Calculated properties

W2S3Se, sheet
functional: HSE06 hybrid DFT
theoretical bandgap: 2.4 eV

ordered AlTe0.5Se0.5 (R3m, rhombohedral), at the lattice parameters of Ga2TeSe
functional: HSEsol
theoretical bandgap: 1.3 eV

Hf3GeO8 (P-43m, cubic)
functional: PBE0
theoretical bandgap: 6.8 eV

CdI2-type HfSe2, uniaxial [11-20] strain of -1.5%
functional: GGA-PBE
remark: doubtful: the gap is so narrow that the bands may be crossed or inverted
theoretical bandgap: 0.1 eV
experiment: unstrained HfSe2 (P-3m1): band gap = 1.13 eV

akimotoite (MgSiO3) (R-3)
functional: DFT-LDA
theoretical bandgap: 6.4 eV
experiment: MgSiO3 (enstatite, Pbca): band gap = 8.8 eV (300 K, normal-incidence specular reflectance)

Li2TaNbO6 (R3, rhombohedral)
functional: GGA-PBE
theoretical bandgap: 3.5 eV

ordered In0.5Al0.5N (P3m1, trigonal), uniaxial [0001] strain of -4.5%
functional: PBE0@PBE
theoretical bandgap: 3.0 eV
experiment: In0.5Al0.5N (alloy, wurtzite, P63mc): optical gap = 2.56 eV (film, sputtered on sapphire, degenerate n-type 10^20-10^21 cm-3, Burstein-Moss shifted)

TaInSe2 (P-6m2), +1.5% shear strain between [0001] and [1-100]
functional: GGA-PBEsol
theoretical bandgap: 0.0 eV

CoAg (P-6m2, hexagonal), FM
functional: revPBE
theoretical bandgap: 0.0 eV

PtCu2 (Fm-3m), on the lattice of PtAl2
functional: WC
theoretical bandgap: 0.0 eV

Li2W2O7 (P-1, triclinic), +2% equibiaxial strain in (001), other strain components zero
functional: GGA-PBEsol
theoretical bandgap: 3.6 eV
experiment: unstrained Li2W2O7 (P-1): band gap = 4.03 eV (powder, UV-Vis diffuse reflectance)

TiGeSi2N4O2 (P1, triclinic), under uniaxial strain of +2% in the [010] direction, other dimensions fixed
functional: HSEsol
theoretical bandgap: 3.9 eV

Sc3In2GaN6 (C2/m, monoclinic)
functional: GGA-PBE
theoretical bandgap: 0.6 eV

Ga2NP (Pmn2_1, orthorhombic)
functional: GGA-PBEsol
theoretical bandgap: 0.0 eV

ScTaO4 (Cmc21), +1.5% uniaxial strain along [010]
functional: GGA-PBEsol
theoretical bandgap: 3.2 eV

LuCoC2 (Amm2)
functional: revTPSS
theoretical bandgap: 0.0 eV
experiment: band gap = 0 eV (a metal, no gap)

PbTiO3 (Amm2), on the lattice of PbZrO3
functional: GW (G0W0@PBE)
theoretical bandgap: 4.0 eV

Mg2HgS2Se (P3m1, trigonal)
functional: DFT-LDA
theoretical bandgap: 0.7 eV

AlScFe2O6 (R3, rhombohedral)
functional: r2SCAN0
theoretical bandgap: 5.1 eV

ZnMnS2 (R3m)
functional: GGA-PBEsol
remark: not the ground state
theoretical bandgap: 0.2 eV

wurtzite BeTe, uniaxial [11-20] strain of +1.5%
functional: GW (G0W0@PBE)
theoretical bandgap: 2.9 eV
experiment: unstrained BeTe (F-43m): band gap = 2.8 eV

Al4PSb3 (Amm2), on the lattice of Ga4PSb3
functional: HSE06 hybrid DFT
theoretical bandgap: 1.0 eV

VTiCN (P4/mmm), +2% uniaxial strain along [001]
functional: GGA-PBEsol
theoretical bandgap: 0.0 eV

Ga2AlBN4 (Cm)
functional: rVV10
theoretical bandgap: 1.8 eV